Computed values

[GFN1-xTB (tight binding)] BP (P63/mmc): atomic volume = 16 Å^3/atom [observed: BP (F-43m): volume = 11.68 Å³/atom (diffraction)]
[DFT (PBE)] GeBi2Se2Te2 (Imm2): ΔHf = -0.1 eV/atom